Task: estimate the r2SCAN result for NbAs in I41md (remark: metallic, and in good metals electrons carry most of the heat).
Answer: bulk over shear modulus 1.77, longitudinal sound speed 6.17 km/s, transverse sound speed 3.50 km/s, mean sound speed 3.89 km/s, Debye temperature 446 K and minimum lattice thermal conductivity 1.1 W/(m K)
In experiments on it, the Debye temperature is 450 K (Weyl semimetal phase, single crystal, calorimetric, thermal relaxation calorimetry).

Task: estimate the r2SCAN result for LaMgYZn in #99.
Answer: absorption of a small sphere in water (400 to 700 nm) 19 μm²/μm³ and absorption of a small sphere in water (700 to 1350 nm) 5.2 μm²/μm³

Task: estimate the r2SCAN result for Ge₂Pt₆Si in #189.
Answer: mean Bader charge (Pt) -0.47 e, mean Bader charge (Ge) 0.74 e and mean Bader charge (Si) 1.35 e

Task: estimate the r2SCAN result for RuY₃Zn₈ in #160.
Answer: interband ε2 (0.5 eV) 61, interband ε2 (0.75 eV) 52, interband ε2 (1 eV) 40, interband ε2 (1.25 eV) 39, interband ε2 (1.5 eV) 26 and interband ε2 (2 eV) 19

Q: What does r2SCAN give for Cr₂Na₂S₆Sb in #12?
A: The electron density of states mass is 1.8 m_e, the effective density of conduction states at 300 K is 5.9e+19 per cm³, the distance to the next conduction band of its spin is 0.71 eV, the distance to the conduction bottom of the other spin is 1.27 eV, the hole mass is 1.5 m_e and the hole density of states mass is 3.5 m_e.

Task: estimate the r2SCAN+rVV10 result for Na₂S₆Sb₂U in #12.
Answer: hole mass (along b) 1.3 m_e and hole mass (at 2° from a) 3.6 m_e

Q: What does HSE06 give for B₁₂Fr₂H₁₂ in #202?
A: The calculated band gap is 6.22 eV.

Task: estimate the r2SCAN result for AlIn₂Sc₃ in #123.
Answer: electrons per atom (filled shells, Sc 3d) 1.9, band centre from the Fermi level (filled shells, Sc 3d) -1.51 eV, electrons per atom (filled shells, In 5s) 1.1, band centre from the Fermi level (filled shells, In 5s) -5.95 eV, electrons per atom (filled shells, In 5p) 2.4 and band centre from the Fermi level (filled shells, In 5p) -2.60 eV

Task: estimate the r2SCAN result for Pt₄RhTa in #12.
Answer: reflectance (450 nm) 60 %, reflectance (550 nm) 58 %, reflectance (633 nm) 61 % and reflectance (650 nm) 62 %

Q: What does r2SCAN shifted to the HSE06 gap give for K₂MgPuS₄ in #10?
A: The refractive index at long wavelengths is 2.26, the electronic permittivity is 5.12, the refractive index at 589 nm is 2.51, the birefringence at long wavelengths is 0.260, the birefringence at 589 nm is 0.487 and the onset of direct absorption at 1 per μm is 1.79 eV.

Task: estimate the HSE06 result for AsKO₄Rb₂ in #121.
Answer: calculated band gap 4.78 eV

Q: What does r2SCAN+U shifted to the HSE06 gap give for Ba₂NiO₆U in #225?
A: The onset of direct absorption at 10 per μm is 4.72 eV, the direct absorption at 589 nm is 0.00 per μm and the efficiency of an ideal solar cell 0.5 μm thick by direct absorption is 0.0 %.

Task: estimate the r2SCAN+U+rVV10 result for RbKMn2Br6 in C2/c.
Answer: volume 34.9 Å³ per atom

Q: What does r2SCAN give for CoCu₂Pt₉ in #123?
A: The log moment slope with log volume is 0.40 and the hydrostatic bulk modulus is 244 GPa.

Task: estimate the r2SCAN result for Zr4MnPd3 in P4/mmm.
Answer: log moment slope with log volume 1.35 and hydrostatic bulk modulus 123 GPa

Q: What does r2SCAN+U+rVV10 shifted to the HSE06 gap give for Br₈Na₆Ti in #166?
A: The refractive index at long wavelengths is 1.72, the electronic permittivity is 2.95, the refractive index at 589 nm is 1.75, the Abbe number is 34, the onset of direct absorption at 1 per μm is 5.26 eV and the calculated onset above band gap is 2.39 eV.